DFT results

MoSeTe (space group No. 164), two-dimensional structure, layer count 1 | PBE+SOC (remark: doubtful) | ionization potential 4.65 eV
M-type lutetium tantalate (space group No. 15), W on the Ta site, 1 out of 4 | PBEsol | calculated maximum bandgap in the neighbourhood of the Fermi energy 2.985 eV | calculated E_LUMO − E_HOMO 0.093 eV
YScNb2O8 (space group P2) | PBE (remark: doubtful) | electron effective mass m* 2.22 m₀
sodium bismuth sulfide (NaBiS2) (space group No. 166), (11-20) surface plane, film thickness 8.0 Å | PBE (remark: doubtful: it includes the strain energy of another functional's geometry) | specific surface energy 0.36 J/m^2
TiWCr2C2 (space group P4mm), (110) surface, 8.5 Å film | RPBE (remark: doubtful) | electron work function 4.36 eV
ordered Ba0.8Sr0.2 (100) (space group No. 87), film thickness 5.4 Å | r²SCAN | density of states within about 0.2 eV of the Fermi energy 1.748 states/eV per atom
ordered Hf0.25Zr0.75O2 (space group No. 1) | PBE | cell parameter a 5.183 Å | cell length b 5.234 Å | c 5.370 Å
CuGaIBr3 (space group Cm) | PBE+D3(BJ) | formation enthalpy -0.67 eV/atom
La3YAl8 (space group No. 115) | LDA (remark: doubtful: it includes the strain energy of another functional's geometry) | mixing enthalpy with respect to Fd-3m YAl2 and Fd-3m LaAl2 12.10 meV atom⁻¹
ilmenite-type ZnSnO3 (space group R-3), (0001) surface, 14.3 Å film | PBEsol (remark: doubtful: it includes the strain energy of another functional's geometry) | specific surface energy 0.49 J/m^2
rock-salt cesium iodide (110), film thickness 10.8 Å | SCAN | calculated electronic band gap 4.19 eV [measured: CsI (Pm-3m): band gap = 6.14 eV (at 9 K, by three-photon spectroscopy, on a single crystal)]
Li6SbBi (space group No. 166), Ge on the Bi site, -0.5% equibiaxial strain in (0001) ∥ cubic {111}, replacing 1 in every 4 | r2SCAN+rVV10 (remark: doubtful: the moment doesn't fit the electron count, so bands are partly filled on this k-mesh) | calculated maximum bandgap in the neighbourhood of the Fermi energy 0.538 eV | calculated E_LUMO − E_HOMO 0.000 eV
AgCuAu3Sn3 (space group No. 6), neutral Au vacancy defect (site 3 of 3), supercell of 32 atoms | PBE | density of states within about 0.4 eV of the Fermi energy 0.441 states/eV per atom
Y2ScInN4 (space group R3m), (11-20) surface, 5.0 Å film | LDA (remark: doubtful: it includes the strain energy of another functional's geometry) | specific surface energy 2.68 J/m^2
NiFe (space group No. 166), neutral Fe vacancy defect, supercell of 32 atoms | PBE | density of states within about 0.4 eV of the Fermi energy 1.065 states/eV per atom | spin polarization ratio near the Fermi energy -60.61 % | total spin magnetic moment of the cell 50.53 μB | maximum local spin moment 2.678 μB
FeNiB2 (100) (space group No. 31), film thickness 4.6 Å | MACE-MPA-0 (machine-learned potential) | specific surface energy 2.45 J/m^2